At the B3LYP level, the point defect C_{N} (site 1 of 2) in phenacite-type Ge3N4 (1/24 substitution) shows a calculated energy gap between occupied and unoccupied states of 2.730 eV, a net magnetic moment of the simulation cell (spin only) of 1 μB and a largest atomic spin magnetic moment of 0.409 μB.

At the LAK level, an ultrathin sheet of 2H-CdI2 (2 layers thick) shows an electron effective mass of 0.47 m_e.

At the PBE0@PBE level, orthorhombic ordered Ge0.5Si0.5O2(100) in Pmn2_1 (slab thickness = 6.9 Å) shows a VBM depth below vacuum of 8.63 eV.

At the LDA level, rhombohedral WSSe in R3m shows a V/N of 18.1 Å3/atom.

At the PBE level, the point defect Li_{Zn} in hexagonal ordered Mg0.75Zn0.25S in P-6m2 (1/4 substitution) (remark: doubtful: the moment doesn't fit the electron count, so bands are partly filled on this k-mesh) shows a net magnetic moment of the simulation cell (spin only) of 0.593 μB and a largest atomic spin magnetic moment of 0.042 μB.

According to PBEsol, a slab cut parallel to the (110) plane of RuTi (thickness t ≈ 9 Å) has an electron work function of 4.66 eV.

At the RPBE level, wolframite-type ScNbO4 in P2/c shows a formation energy per atom of -2.99 eV per atom.

At the PBE level, orthorhombic NiCuAl(100) in Imm2 (slab thickness = 4.1 Å) shows a mean nearest-neighbour (NN) spacing of 2.485 Å, a height difference between the highest and lowest nuclei in the film of 2.775 Å and a shortest interatomic distance of 2.447 Å.

According to PET-MAD-S 1.6+D3(BJ) (machine-learned potential), monoclinic SnSSe in C2/m has a formation energy per atom of -0.51 eV per atom.

According to MACE-MPA-0+D3(BJ) (machine-learned potential), CuPt-ordered InSb0.5As0.5(11-20) (slab thickness = 4.5 Å) has a surface energy γ of 0.52 J/m².

At the bond-order (force field) level, ZnTe in F-43m shows a longitudinal sound speed in the polycrystalline material of 3.842 km s⁻¹, a transverse sound velocity vt of the polycrystalline aggregate of 1.896 km s⁻¹ and a Debye temperature ΘD from the average sound velocity of 210.2 K. Experimentally, ZnTe (F-43m) has a longitudinal speed of sound of 3.8 km/s (298 K) and a Debye temperature of 225 K (from low-temperature elastic constants, on a single crystal).

According to PBEsol, the (100) surface of SiO2 in I41/amd (5.3 Å film) has an electron affinity of 2.89 eV. Experimentally, SiO2 (amorphous) has an electron affinity of 0.9 eV (298 K).

At the PBE level, the (100) surface of Co2ZrSi2 in I4/mmm (7.4 Å film) (remark: doubtful: it includes the strain energy of another functional's geometry) shows a surface energy γ of 2.58 J/m².

According to PBE+rVV10L, orthorhombic WMoGe2Si2 in Amm2 (remark: doubtful: it includes the strain energy of another functional's geometry) has a formation energy per atom of -0.23 eV per atom.

At the r2SCAN level, rhombohedral Al4C2Si(11-20) in R-3m (slab thickness = 3.6 Å) shows a VBM depth below vacuum of 4.56 eV.

According to PBEsol, orthorhombic HfTa2ZrNbC5 in Imm2 has a formation energy per atom of -0.81 eV per atom.